Relaxed structures from a DFT study of Pt on Ta's site in LiTaO3 (R3c)

They can include metastable forms and reference structures, such as a clean host or a free molecule. Learned potentials proposed many of the starting structures, and made any amorphous part.

A periodic cell (Li16O48PtTa15, charge +2, net moment 3 μB), relaxed in DD-RSH-CAM with forces of up to 0.12 eV/Å left:
80
Lattice="5.1374 -8.8982 0 -5.1374 -8.8982 0 -5.1374 -2.9661 -9.201" pbc="T T T"
Li -7.68 -16.283 -9.171
Li -2.604 -16.314 -9.17
Li -5.115 -11.901 -9.171
Ta -5.138 -14.832 -8.504
Ta -7.73 -10.382 -8.474
Ta -2.559 -10.406 -8.472
Ta -5.124 -5.912 -8.471
O -4.261 -19.461 -7.53
O -4.081 -16.076 -7.52
O -6.746 -15.118 -7.527
O -1.584 -15.005 -7.467
O -4.582 -13.287 -7.528
O -1.565 -11.756 -7.527
O -6.761 -11.663 -7.461
O -4.191 -10.636 -7.506
O -1.927 -8.916 -7.469
O -7.112 -8.841 -7.509
O -4.103 -7.21 -7.501
O -4.445 -4.372 -7.53
Li -5.086 -17.692 -6.982
Li -7.643 -13.445 -6.99
Li -2.685 -13.362 -6.986
Li -5.136 -8.903 -6.864
Pt 0.002 -11.865 -6.359
Ta -2.54 -16.311 -6.186
Ta -5.156 -11.85 -6.184
Ta -2.573 -7.445 -6.186
O -3.608 -17.571 -5.217
O -3.118 -14.737 -5.216
O -0.838 -13.195 -5.207
O -6.21 -13.135 -5.207
O -3.528 -12.136 -5.212
O -0.731 -10.471 -5.211
O -5.742 -10.326 -5.216
O -3.586 -8.71 -5.21
O -0.924 -7.715 -5.212
O -6.071 -7.649 -5.209
O -3.129 -5.879 -5.22
O -3.562 -3.03 -5.212
Li -5.132 -14.833 -4.686
Li -2.677 -10.413 -4.552
Li -5.05 -6.017 -4.557
Li -2.533 -19.169 -4.547
Ta -5.137 -8.9 -3.873
Ta -2.687 -13.358 -3.811
Ta 0.053 -8.79 -3.809
Ta -2.502 -4.551 -3.81
O 0.934 -13.568 -2.971
O -1.941 -11.815 -2.971
O 1.012 -10.202 -2.966
O -1.629 -18.037 -2.923
O -1.579 -14.61 -2.911
O -4.247 -13.555 -2.851
O -4.112 -10.186 -2.916
O -1.586 -9.121 -2.919
O -4.529 -7.36 -2.925
O 0.663 -7.336 -2.854
O -1.968 -2.954 -2.924
O -1.547 -5.799 -2.847
Li -2.508 -16.327 -2.277
Li 0.001 -11.868 -2.289
Li -2.608 -7.467 -2.277
Li -0.022 -2.912 -2.276
Ta -0.011 -14.825 -1.592
Ta -2.552 -10.381 -1.593
Ta 2.569 -10.4 -1.593
Ta 0.003 -5.933 -1.454
O -1.027 -16.117 -0.636
O -0.606 -13.297 -0.63
O -3.568 -11.655 -0.604
O 1.555 -11.676 -0.624
O -0.936 -10.612 -0.624
O 1.972 -8.87 -0.611
O -3.157 -8.84 -0.64
O -3.53 -6.162 -0.603
O -0.623 -4.409 -0.551
O -0.937 -1.732 -0.637
O -0.996 -7.234 -0.543
O 1.631 -6.145 -0.545
Li -5.133 -8.901 -0.127

A periodic cell (Li16O48PtTa15, charge +1, net moment 2 μB), relaxed in DD-RSH-CAM with forces of up to 0.15 eV/Å left:
80
Lattice="5.1374 -8.8982 0 -5.1374 -8.8982 0 -5.1374 -2.9661 -9.201" pbc="T T T"
Li -2.604 -16.308 -9.177
Li -5.122 -11.876 -9.168
Li -2.565 -7.413 -9.185
Ta -5.156 -14.827 -8.494
Ta -7.721 -10.395 -8.466
Ta -2.569 -10.396 -8.486
Ta -5.12 -5.915 -8.472
O -4.227 -19.493 -7.492
O -4.09 -16.081 -7.517
O -6.753 -15.084 -7.506
O -1.585 -15.008 -7.466
O -4.549 -13.29 -7.538
O -6.701 -11.657 -7.493
O -1.555 -11.712 -7.523
O -4.188 -10.623 -7.504
O -1.925 -8.891 -7.506
O -7.107 -8.841 -7.512
O -4.112 -7.222 -7.51
O -4.449 -4.389 -7.52
Li -5.09 -17.718 -6.99
Li -2.655 -13.335 -6.998
Li -5.135 -8.913 -6.872
Li -2.551 -4.448 -6.854
Pt 0.032 -11.899 -6.321
Ta -2.548 -16.312 -6.185
Ta -5.128 -11.868 -6.18
Ta -2.576 -7.455 -6.188
O -3.604 -17.587 -5.22
O -3.12 -14.745 -5.21
O -6.123 -13.165 -5.209
O -0.818 -13.224 -5.198
O -3.473 -12.123 -5.23
O -0.674 -10.508 -5.167
O -5.735 -10.344 -5.212
O -3.588 -8.727 -5.216
O -6.074 -7.654 -5.213
O -0.924 -7.749 -5.23
O -3.128 -5.938 -5.192
O -3.47 -3.205 -5.225
Li -2.646 -10.411 -4.56
Li 2.538 -10.399 -4.621
Li -0.042 -5.925 -4.623
Li -5.045 -6.038 -4.547
Ta -5.151 -8.909 -3.874
Ta -2.596 -4.409 -3.921
Ta -2.668 -13.353 -3.818
Ta 0.052 -8.799 -3.815
O -1.931 -11.808 -2.966
O -1.629 -18.022 -2.91
O -1.58 -14.607 -2.907
O 0.929 -13.586 -2.933
O -4.221 -13.525 -2.854
O -4.116 -10.192 -2.915
O 1.003 -10.183 -2.933
O -1.594 -9.117 -2.919
O -4.536 -7.365 -2.929
O 0.654 -7.323 -2.89
O -1.545 -5.718 -2.898
O -1.953 -2.914 -2.915
Li 0.008 -11.868 -2.29
Li -2.59 -7.398 -2.32
Li -0.033 -2.918 -2.272
Li -2.533 -16.306 -2.249
Ta -0.003 -14.823 -1.588
Ta -2.56 -10.372 -1.591
Ta 2.571 -10.397 -1.588
Ta -0.065 -5.907 -1.52
O -1.035 -16.115 -0.643
O -0.613 -13.295 -0.621
O -3.573 -11.662 -0.612
O 1.551 -11.671 -0.62
O -0.946 -10.606 -0.616
O 1.963 -8.865 -0.614
O -3.171 -8.848 -0.626
O -1.03 -7.227 -0.585
O -3.54 -6.169 -0.586
O 1.588 -6.157 -0.573
O -0.641 -4.392 -0.564
O -0.939 -1.718 -0.617
Li -0.016 -17.786 -0.053

A periodic cell (Li16O48PtTa15, net moment 1 μB), relaxed in DD-RSH-CAM with forces of up to 0.17 eV/Å left:
80
Lattice="5.1374 -8.8982 0 -5.1374 -8.8982 0 -5.1374 -2.9661 -9.201" pbc="T T T"
Li -7.692 -16.302 -9.18
Li -10.25 -11.88 -9.186
Li -5.134 -11.872 -9.193
Li -7.68 -7.43 -9.178
Ta -5.12 -14.84 -8.482
Ta -7.711 -10.372 -8.488
Ta -2.56 -10.399 -8.467
Ta -5.142 -5.935 -8.481
O -4.208 -19.487 -7.518
O -4.124 -16.127 -7.509
O -6.76 -15.085 -7.533
O -1.625 -15.065 -7.522
O -4.544 -13.308 -7.503
O -6.735 -11.677 -7.493
O -1.566 -11.698 -7.491
O -4.198 -10.624 -7.518
O -1.965 -8.871 -7.499
O -7.09 -8.849 -7.516
O -4.12 -7.22 -7.502
O -4.522 -4.404 -7.5
Li -7.697 -13.421 -7.007
Li -2.533 -13.361 -6.852
Li -5.142 -8.894 -6.879
Li -0.009 -8.936 -6.856
Pt -0.021 -11.833 -6.294
Ta -2.563 -16.322 -6.178
Ta -5.155 -11.858 -6.183
Ta -2.564 -7.411 -6.18
O -3.573 -17.598 -5.203
O -3.172 -14.785 -5.23
O -6.233 -13.118 -5.217
O -1.032 -13.134 -5.193
O -3.563 -12.096 -5.188
O -5.748 -10.318 -5.226
O -0.654 -10.305 -5.218
O -3.577 -8.691 -5.207
O -6.077 -7.639 -5.207
O -0.95 -7.619 -5.201
O -3.181 -5.839 -5.246
O -3.604 -3.032 -5.159
Li -0.001 -14.77 -4.659
Li -2.529 -19.183 -4.554
Li -5.075 -14.844 -4.567
Li -2.545 -10.406 -4.615
Ta -2.513 -13.343 -3.92
Ta -0.027 -8.956 -3.917
Ta -5.121 -8.893 -3.874
Ta -2.525 -4.54 -3.821
O -1.625 -18.039 -2.926
O -1.55 -14.652 -2.905
O -4.19 -13.617 -2.929
O 0.941 -13.566 -2.934
O -1.973 -11.827 -2.892
O -4.128 -10.189 -2.905
O 1.021 -10.211 -2.924
O -1.629 -9.133 -2.904
O -4.509 -7.378 -2.903
O 0.602 -7.4 -2.9
O -1.568 -5.792 -2.878
O -1.965 -2.955 -2.919
Li -5.11 -11.902 -2.302
Li -0.01 -11.873 -2.293
Li 2.564 -7.441 -2.325
Li -2.561 -7.466 -2.239
Ta -0.01 -14.844 -1.585
Ta -2.559 -10.386 -1.581
Ta 2.572 -10.397 -1.588
Ta 0.069 -5.963 -1.578
O -1 -16.13 -0.598
O -0.601 -13.309 -0.62
O -3.57 -11.658 -0.586
O 1.564 -11.678 -0.607
O -0.937 -10.613 -0.606
O 1.98 -8.869 -0.603
O -3.17 -8.845 -0.625
O -0.994 -7.221 -0.583
O -3.511 -6.157 -0.612
O 1.664 -6.17 -0.595
O -0.576 -4.42 -0.616
O -0.941 -1.726 -0.625

A periodic cell (Li16O48PtTa15, charge -2, net moment 1 μB), relaxed in DD-RSH-CAM with forces of up to 0.14 eV/Å left:
80
Lattice="5.1374 -8.8982 0 -5.1374 -8.8982 0 -5.1374 -2.9661 -9.201" pbc="T T T"
Li 0.017 -11.914 -9.073
Ta -5.139 -14.835 -8.476
Ta -7.708 -10.383 -8.479
Ta -2.561 -10.389 -8.472
Ta -5.116 -5.976 -8.504
O -4.369 -4.528 -7.68
O -4.162 -19.495 -7.5
O -4.133 -16.128 -7.505
O -6.762 -15.055 -7.516
O -1.615 -15.067 -7.509
O -4.511 -13.314 -7.508
O -6.679 -11.669 -7.514
O -1.578 -11.684 -7.52
O -4.196 -10.61 -7.512
O -7.081 -8.851 -7.516
O -1.944 -8.858 -7.516
O -4.117 -7.288 -7.53
Li -2.475 -13.343 -6.856
Li -5.133 -8.906 -6.906
Li -2.617 -4.4 -6.869
Li -0.024 -8.986 -6.812
Pt 0.003 -11.876 -6.273
Ta -2.575 -16.313 -6.184
Ta -5.128 -11.872 -6.179
Ta -2.56 -7.407 -6.174
O -3.572 -17.597 -5.203
O -3.183 -14.791 -5.221
O -6.135 -13.157 -5.218
O -1.031 -13.19 -5.167
O -3.518 -12.077 -5.203
O -5.75 -10.338 -5.216
O -3.58 -8.697 -5.204
O -6.083 -7.641 -5.206
O -0.952 -7.555 -5.197
O -3.206 -5.892 -5.224
O -3.482 -3.203 -5.161
O -0.748 -10.145 -5.132
Li 0.002 -14.791 -4.633
Li -2.568 -10.375 -4.595
Li 2.52 -10.395 -4.626
Li 0.013 -5.913 -4.524
Ta -2.493 -13.333 -3.918
Ta -5.142 -8.894 -3.884
Ta -0.052 -8.949 -3.907
Ta -2.614 -4.394 -3.92
O -1.623 -18.013 -2.909
O -1.558 -14.65 -2.882
O -4.173 -13.575 -2.934
O 0.943 -13.581 -2.89
O -1.939 -11.803 -2.912
O -4.127 -10.182 -2.917
O 1.011 -10.187 -2.895
O -4.519 -7.376 -2.91
O 0.617 -7.338 -2.926
O -1.56 -5.725 -2.93
O -1.942 -2.915 -2.903
O -1.634 -9.081 -2.825
Li 0.005 -11.861 -2.318
Li -2.541 -7.378 -2.272
Li 2.523 -7.403 -2.28
Li 0.021 -3.01 -2.285
Ta -0.005 -14.842 -1.577
Ta -2.57 -10.381 -1.579
Ta 2.574 -10.39 -1.583
Ta 0.009 -5.943 -1.648
O -3.572 -11.729 -0.685
O -0.618 -4.415 -0.662
O -0.994 -16.133 -0.597
O -0.608 -13.312 -0.606
O 1.557 -11.676 -0.607
O -0.948 -10.613 -0.593
O -3.19 -8.87 -0.593
O 1.959 -8.861 -0.611
O -1.019 -7.216 -0.619
O -3.514 -6.161 -0.605
O 1.629 -6.182 -0.619
O -0.953 -1.722 -0.617
Li -0.006 -8.87 -0.004
Li -2.531 -4.459 -0.004
Li 2.553 -4.484 0

A periodic cell (Li16O48PtTa15, charge +3, atomic moments summing to 1.7 μB), relaxed in HSE06 with forces of up to 0.24 eV/Å left:
80
Lattice="5.1374 -8.8982 0 -5.1374 -8.8982 0 -5.1374 -2.9661 -9.201" pbc="T T T"
Li -2.687 -16.359 -9.182
Li -7.668 -16.273 -9.172
Li -5.098 -11.905 -9.156
Ta -5.211 -6.073 -8.611
Ta -5.131 -14.822 -8.509
Ta -7.727 -10.379 -8.46
Ta -2.547 -10.406 -8.465
O -4.264 -19.438 -7.49
O -4.071 -16.081 -7.523
O -6.741 -15.119 -7.519
O -1.573 -14.966 -7.451
O -4.566 -13.278 -7.522
O -1.529 -11.771 -7.527
O -4.194 -10.622 -7.507
O -1.917 -8.913 -7.462
O -7.088 -8.828 -7.517
O -4.118 -7.198 -7.516
O -6.769 -11.673 -7.444
O -4.354 -4.386 -7.366
Li -5.09 -17.66 -7.004
Li -2.678 -13.357 -6.99
Li -7.512 -13.459 -6.928
Li -5.136 -8.914 -6.854
Pt 0.014 -11.854 -6.306
Ta -2.534 -16.305 -6.182
Ta -5.146 -11.833 -6.184
Ta -2.581 -7.439 -6.187
O -3.601 -17.578 -5.215
O -3.142 -14.732 -5.216
O -6.197 -13.151 -5.212
O -0.839 -13.191 -5.174
O -3.516 -12.113 -5.202
O -0.757 -10.47 -5.209
O -5.757 -10.316 -5.212
O -3.583 -8.722 -5.213
O -0.924 -7.699 -5.208
O -6.058 -7.629 -5.206
O -3.16 -5.859 -5.24
O -3.541 -2.995 -5.174
Li -5.136 -14.825 -4.798
Li -2.52 -19.158 -4.546
Li -2.696 -10.413 -4.53
Li -5.056 -6.018 -4.536
Ta -5.136 -8.89 -3.88
Ta -2.682 -13.351 -3.815
Ta 0.043 -8.816 -3.834
Ta -2.503 -4.538 -3.821
O 0.919 -13.552 -2.976
O -1.941 -11.799 -2.95
O 1.015 -10.229 -2.972
O -1.633 -18.035 -2.916
O -1.581 -14.621 -2.917
O -4.104 -10.182 -2.912
O -1.594 -9.105 -2.9
O 0.695 -7.365 -2.852
O -4.518 -7.346 -2.925
O -1.562 -5.823 -2.862
O -1.937 -2.954 -2.91
O -4.252 -13.544 -2.834
Li -5.153 -11.785 -2.358
Li -2.471 -16.336 -2.268
Li -0.007 -11.87 -2.301
Li -2.627 -7.467 -2.276
Ta -0.017 -14.805 -1.601
Ta -2.55 -10.376 -1.577
Ta 2.562 -10.401 -1.596
Ta 0.024 -6.018 -1.524
O -1.052 -16.109 -0.653
O -0.622 -13.28 -0.632
O -3.586 -11.658 -0.576
O 1.568 -11.697 -0.624
O -0.927 -10.587 -0.611
O -3.205 -8.855 -0.594
O 1.968 -8.874 -0.602
O -1 -7.268 -0.552
O -3.539 -6.17 -0.594
O -0.708 -4.459 -0.572
O -0.912 -1.712 -0.617
O 1.616 -6.132 -0.531
Li -5.184 -8.842 -0.278

A periodic cell (Li16O48PtTa15, charge +2, atomic moments summing to 2.6 μB), relaxed in HSE06 with forces of up to 0.11 eV/Å left:
80
Lattice="5.1374 -8.8982 0 -5.1374 -8.8982 0 -5.1374 -2.9661 -9.201" pbc="T T T"
Li -7.682 -16.284 -9.166
Li -2.601 -16.316 -9.165
Li -5.114 -11.898 -9.167
Ta -5.138 -14.832 -8.505
Ta -7.722 -10.384 -8.479
Ta -2.562 -10.399 -8.476
Ta -5.132 -5.92 -8.476
O -4.262 -19.462 -7.505
O -4.093 -16.097 -7.518
O -6.759 -15.098 -7.526
O -1.603 -15.002 -7.476
O -4.558 -13.285 -7.527
O -1.563 -11.757 -7.502
O -6.757 -11.681 -7.468
O -4.199 -10.614 -7.509
O -1.916 -8.903 -7.476
O -7.089 -8.846 -7.512
O -4.119 -7.226 -7.503
O -4.447 -4.372 -7.506
Li -5.098 -17.705 -6.957
Li -7.649 -13.43 -6.965
Li -2.668 -13.365 -6.96
Li -5.137 -8.903 -6.857
Pt 0 -11.864 -6.315
Ta -2.542 -16.321 -6.192
Ta -5.149 -11.848 -6.19
Ta -2.579 -7.441 -6.191
O -3.606 -17.599 -5.224
O -3.135 -14.744 -5.22
O -0.837 -13.201 -5.207
O -6.195 -13.145 -5.208
O -3.507 -12.119 -5.22
O -0.737 -10.465 -5.213
O -5.752 -10.324 -5.215
O -3.581 -8.719 -5.207
O -0.922 -7.695 -5.214
O -6.066 -7.641 -5.207
O -3.153 -5.867 -5.23
O -3.557 -3.026 -5.212
Li -5.131 -14.833 -4.671
Li -2.529 -19.185 -4.559
Li -2.665 -10.402 -4.564
Li -5.065 -6.012 -4.57
Ta -5.137 -8.9 -3.873
Ta -2.66 -13.352 -3.83
Ta 0.044 -8.815 -3.826
Ta -2.52 -4.532 -3.827
O 0.916 -13.555 -2.964
O -1.923 -11.805 -2.965
O 1.011 -10.221 -2.958
O -1.643 -18.023 -2.923
O -1.576 -14.632 -2.916
O -4.242 -13.542 -2.868
O -4.118 -10.204 -2.914
O -1.607 -9.113 -2.925
O -4.51 -7.354 -2.926
O 0.673 -7.346 -2.87
O -1.562 -5.801 -2.862
O -1.95 -2.939 -2.93
Li -2.517 -16.328 -2.28
Li 0 -11.866 -2.289
Li -2.603 -7.46 -2.28
Li -0.017 -2.92 -2.281
Ta -0.011 -14.826 -1.59
Ta -2.552 -10.382 -1.591
Ta 2.569 -10.403 -1.59
Ta 0.003 -5.934 -1.484
O -1.019 -16.134 -0.629
O -0.625 -13.293 -0.631
O -3.563 -11.669 -0.596
O 1.564 -11.695 -0.622
O -0.923 -10.597 -0.624
O 1.959 -8.866 -0.604
O -3.174 -8.836 -0.637
O -0.989 -7.25 -0.555
O -3.521 -6.151 -0.594
O 1.642 -6.132 -0.557
O -0.64 -4.407 -0.565
O -0.924 -1.716 -0.631
Li -5.131 -8.901 -0.109

A periodic cell (Li16O48PtTa15, charge +1, atomic moments summing to 1.7 μB), relaxed in HSE06 with forces of up to 0.12 eV/Å left:
80
Lattice="5.1374 -8.8982 0 -5.1374 -8.8982 0 -5.1374 -2.9661 -9.201" pbc="T T T"
Li -2.597 -16.313 -9.173
Li -5.12 -11.877 -9.169
Li -2.563 -7.408 -9.182
Ta -5.154 -14.83 -8.495
Ta -7.716 -10.398 -8.474
Ta -2.571 -10.39 -8.491
Ta -5.129 -5.921 -8.475
O -4.23 -19.492 -7.473
O -4.107 -16.103 -7.512
O -6.767 -15.066 -7.51
O -1.61 -15.01 -7.484
O -4.528 -13.289 -7.534
O -6.706 -11.677 -7.496
O -1.561 -11.714 -7.508
O -4.2 -10.604 -7.512
O -1.913 -8.882 -7.506
O -7.089 -8.845 -7.517
O -4.125 -7.238 -7.508
O -4.459 -4.389 -7.493
Li -5.101 -17.744 -6.952
Li -2.639 -13.345 -6.974
Li -5.14 -8.913 -6.87
Li -2.555 -4.448 -6.852
Pt 0.012 -11.891 -6.279
Ta -2.55 -16.317 -6.191
Ta -5.127 -11.867 -6.186
Ta -2.579 -7.448 -6.192
O -3.592 -17.608 -5.221
O -3.139 -14.747 -5.218
O -6.118 -13.176 -5.207
O -0.843 -13.211 -5.203
O -3.46 -12.103 -5.237
O -0.674 -10.488 -5.172
O -5.75 -10.342 -5.213
O -3.58 -8.737 -5.213
O -0.918 -7.717 -5.23
O -6.065 -7.643 -5.215
O -3.151 -5.92 -5.202
O -3.465 -3.177 -5.222
Li -2.617 -10.407 -4.568
Li 2.549 -10.389 -4.609
Li -5.066 -6.021 -4.569
Li -0.025 -5.938 -4.626
Ta -5.148 -8.91 -3.876
Ta -2.589 -4.417 -3.919
Ta -2.644 -13.346 -3.839
Ta 0.045 -8.822 -3.835
O -1.643 -18.011 -2.915
O -1.577 -14.627 -2.917
O 0.918 -13.567 -2.94
O -4.223 -13.523 -2.87
O -1.923 -11.805 -2.95
O -4.127 -10.206 -2.907
O 0.998 -10.201 -2.923
O -1.612 -9.109 -2.927
O -4.518 -7.363 -2.927
O 0.662 -7.33 -2.9
O -1.559 -5.731 -2.896
O -1.935 -2.911 -2.917
Li -2.536 -16.31 -2.262
Li 0.003 -11.869 -2.299
Li -2.588 -7.407 -2.314
Li -0.027 -2.927 -2.267
Ta -0.001 -14.824 -1.593
Ta -2.56 -10.375 -1.589
Ta 2.572 -10.399 -1.588
Ta -0.052 -5.914 -1.537
O -1.025 -16.128 -0.638
O -0.628 -13.292 -0.625
O -3.567 -11.673 -0.6
O 1.562 -11.688 -0.616
O -0.934 -10.588 -0.614
O 1.953 -8.858 -0.61
O -3.19 -8.843 -0.623
O -1.019 -7.244 -0.59
O -3.529 -6.156 -0.584
O 1.605 -6.141 -0.579
O -0.648 -4.39 -0.575
O -0.928 -1.701 -0.612
Li -0.015 -17.787 -0.038

A periodic cell (Li16O48PtTa15, atomic moments summing to 0.9 μB), relaxed in HSE06 with forces of up to 0.23 eV/Å left:
80
Lattice="5.1374 -8.8982 0 -5.1374 -8.8982 0 -5.1374 -2.9661 -9.201" pbc="T T T"
Li -10.259 -11.857 -9.176
Li -5.129 -11.864 -9.18
Li -7.704 -7.426 -9.18
Li -2.565 -7.41 -9.185
Ta -5.136 -14.834 -8.484
Ta -7.699 -10.384 -8.487
Ta -2.568 -10.385 -8.487
Ta -5.146 -5.937 -8.485
O -4.197 -19.488 -7.492
O -4.128 -16.136 -7.512
O -6.769 -15.053 -7.515
O -1.634 -15.046 -7.516
O -4.504 -13.305 -7.514
O -6.701 -11.689 -7.513
O -1.55 -11.697 -7.477
O -4.198 -10.606 -7.515
O -1.936 -8.864 -7.513
O -7.071 -8.848 -7.521
O -4.129 -7.236 -7.511
O -4.508 -4.396 -7.481
Li -2.547 -13.352 -6.866
Li -5.137 -8.904 -6.871
Li 0.001 -8.913 -6.877
Li -2.574 -4.443 -6.887
Pt 0.005 -11.86 -6.265
Ta -2.566 -16.322 -6.184
Ta -5.135 -11.87 -6.182
Ta -2.57 -7.422 -6.187
O -3.575 -17.625 -5.215
O -3.188 -14.788 -5.222
O -6.167 -13.162 -5.221
O -0.987 -13.174 -5.178
O -3.515 -12.083 -5.2
O -0.649 -10.388 -5.198
O -5.76 -10.332 -5.223
O -3.573 -8.724 -5.214
O -0.934 -7.653 -5.219
O -6.069 -7.634 -5.212
O -3.191 -5.884 -5.221
O -3.543 -3.152 -5.189
Li -2.577 -19.275 -4.614
Li -2.567 -10.404 -4.588
Li -5.128 -5.915 -4.617
Li 0.008 -5.926 -4.576
Ta -2.517 -13.346 -3.911
Ta -5.138 -8.9 -3.88
Ta -0.004 -8.922 -3.897
Ta -2.59 -4.448 -3.889
O -1.636 -18.015 -2.914
O -1.558 -14.668 -2.904
O -4.183 -13.58 -2.918
O 0.937 -13.57 -2.899
O -1.948 -11.822 -2.895
O -4.133 -10.207 -2.908
O 1.009 -10.215 -2.916
O -1.637 -9.121 -2.921
O -4.501 -7.374 -2.914
O 0.621 -7.39 -2.914
O -1.564 -5.746 -2.911
O -1.935 -2.921 -2.924
Li -5.121 -11.88 -2.309
Li -0.005 -11.872 -2.289
Li -2.563 -7.416 -2.286
Li 2.564 -7.425 -2.291
Ta -0.007 -14.842 -1.581
Ta -2.564 -10.382 -1.582
Ta 2.578 -10.396 -1.586
Ta 0.012 -5.929 -1.605
O -1.002 -16.15 -0.605
O -0.626 -13.305 -0.615
O -3.572 -11.671 -0.588
O 1.569 -11.693 -0.614
O -0.929 -10.595 -0.61
O 1.957 -8.866 -0.603
O -3.191 -8.847 -0.618
O -1.004 -7.229 -0.609
O -3.512 -6.153 -0.597
O 1.638 -6.161 -0.6
O -0.614 -4.4 -0.611
O -0.929 -1.695 -0.603

A periodic cell (Li16O48PtTa15, charge -1), relaxed in HSE06 with forces of up to 0.18 eV/Å left:
80
Lattice="5.1374 -8.8982 0 -5.1374 -8.8982 0 -5.1374 -2.9661 -9.201" pbc="T T T"
Li -5.134 -11.848 -9.185
Li -7.684 -7.424 -9.187
Li -2.578 -7.43 -9.186
Li 0.002 -11.858 -9.132
Ta -5.139 -14.833 -8.479
Ta -7.698 -10.382 -8.489
Ta -2.574 -10.38 -8.486
Ta -5.138 -5.937 -8.485
O -4.185 -19.489 -7.502
O -4.138 -16.141 -7.507
O -6.773 -15.037 -7.512
O -1.638 -15.047 -7.521
O -4.498 -13.304 -7.516
O -6.694 -11.688 -7.518
O -1.577 -11.677 -7.497
O -4.212 -10.596 -7.519
O -7.068 -8.843 -7.524
O -1.937 -8.847 -7.529
O -4.128 -7.251 -7.515
O -4.501 -4.428 -7.497
Li -2.51 -13.345 -6.854
Li -5.138 -8.901 -6.886
Li -2.601 -4.416 -6.854
Li -0.019 -8.949 -6.848
Pt 0.005 -11.866 -6.289
Ta -2.57 -16.32 -6.185
Ta -5.131 -11.871 -6.182
Ta -2.569 -7.416 -6.183
O -3.559 -17.621 -5.207
O -3.196 -14.787 -5.226
O -6.136 -13.173 -5.219
O -1.009 -13.172 -5.183
O -3.51 -12.069 -5.202
O -5.764 -10.332 -5.222
O -0.629 -10.331 -5.188
O -3.57 -8.727 -5.214
O -6.066 -7.628 -5.215
O -0.933 -7.631 -5.22
O -3.195 -5.899 -5.212
O -3.491 -3.182 -5.184
Li 0.004 -14.802 -4.607
Li -2.543 -10.392 -4.592
Li 2.545 -10.392 -4.601
Li 0.003 -5.933 -4.553
Ta -2.503 -13.341 -3.923
Ta -0.023 -8.959 -3.92
Ta -5.139 -8.901 -3.883
Ta -2.609 -4.398 -3.922
O -1.633 -18.006 -2.912
O -1.555 -14.669 -2.908
O -4.179 -13.572 -2.924
O 0.937 -13.569 -2.894
O -1.945 -11.818 -2.894
O -4.136 -10.206 -2.909
O 1.013 -10.201 -2.892
O -1.65 -9.114 -2.912
O -4.5 -7.373 -2.916
O 0.615 -7.384 -2.927
O -1.564 -5.732 -2.923
O -1.924 -2.909 -2.912
Li 0 -11.868 -2.295
Li -2.552 -7.393 -2.286
Li 2.543 -7.414 -2.281
Li 0.014 -2.993 -2.284
Ta -0.005 -14.838 -1.584
Ta -2.565 -10.378 -1.583
Ta 2.577 -10.391 -1.583
Ta 0.003 -5.932 -1.641
O -1.001 -16.145 -0.612
O -0.627 -13.301 -0.615
O -3.568 -11.678 -0.597
O 1.569 -11.692 -0.608
O -0.93 -10.592 -0.608
O 1.953 -8.86 -0.605
O -3.199 -8.849 -0.616
O -1.013 -7.23 -0.619
O 1.632 -6.163 -0.617
O -3.51 -6.148 -0.599
O -0.611 -4.399 -0.623
O -0.928 -1.695 -0.607

A periodic cell (Li16O48PtTa15, charge -2, atomic moments summing to 1 μB), relaxed in HSE06:
80
Lattice="5.1374 -8.8982 0 -5.1374 -8.8982 0 -5.1374 -2.9661 -9.201" pbc="T T T"
Li -5.142 -11.838 -9.197
Li -7.669 -7.424 -9.196
Li -2.584 -7.446 -9.193
Li 0.017 -11.909 -9.065
Ta -5.14 -14.835 -8.479
Ta -7.707 -10.383 -8.483
Ta -2.563 -10.388 -8.475
Ta -5.118 -5.969 -8.501
O -4.359 -4.516 -7.665
O -4.171 -19.477 -7.5
O -4.14 -16.146 -7.507
O -1.629 -15.052 -7.51
O -6.773 -15.039 -7.516
O -4.492 -13.311 -7.511
O -6.684 -11.686 -7.517
O -1.589 -11.698 -7.518
O -4.209 -10.596 -7.514
O -1.928 -8.851 -7.521
O -7.063 -8.845 -7.519
O -4.124 -7.299 -7.529
Li -5.134 -8.904 -6.897
Li -2.609 -4.401 -6.858
Li -2.483 -13.344 -6.848
Li -0.025 -8.978 -6.813
Pt 0.003 -11.874 -6.274
Ta -2.576 -16.314 -6.188
Ta -5.128 -11.873 -6.183
Ta -2.561 -7.407 -6.177
O -3.567 -17.614 -5.205
O -3.202 -14.789 -5.222
O -6.129 -13.175 -5.219
O -1.022 -13.207 -5.172
O -3.509 -12.066 -5.202
O -5.766 -10.335 -5.218
O -3.575 -8.714 -5.206
O -6.073 -7.627 -5.207
O -0.939 -7.551 -5.201
O -3.218 -5.891 -5.222
O -3.469 -3.186 -5.168
O -0.761 -10.16 -5.149
Li 0.005 -14.796 -4.622
Li -2.572 -10.378 -4.586
Li 2.526 -10.391 -4.617
Li 0.013 -5.915 -4.52
Ta -2.494 -13.337 -3.922
Ta -0.049 -8.953 -3.915
Ta -5.143 -8.895 -3.886
Ta -2.612 -4.394 -3.923
O -1.635 -18 -2.909
O -1.565 -14.67 -2.885
O -4.183 -13.561 -2.935
O 0.933 -13.57 -2.891
O -1.926 -11.802 -2.912
O -4.134 -10.199 -2.917
O 1.007 -10.205 -2.899
O -4.5 -7.373 -2.912
O 0.632 -7.342 -2.929
O -1.567 -5.74 -2.931
O -1.92 -2.911 -2.905
O -1.644 -9.071 -2.834
Li 0.003 -11.863 -2.311
Li -2.542 -7.379 -2.267
Li 2.523 -7.406 -2.272
Li 0.022 -3.007 -2.275
Ta 0.009 -5.942 -1.651
Ta -0.005 -14.844 -1.58
Ta -2.571 -10.38 -1.583
Ta 2.575 -10.39 -1.586
O -3.567 -11.739 -0.677
O -0.632 -4.411 -0.659
O -0.988 -16.153 -0.6
O -0.626 -13.309 -0.609
O 1.564 -11.694 -0.609
O -0.936 -10.599 -0.596
O -3.208 -8.863 -0.599
O 1.942 -8.858 -0.612
O -1.012 -7.231 -0.62
O 1.641 -6.167 -0.621
O -3.502 -6.146 -0.605
O -0.94 -1.706 -0.615
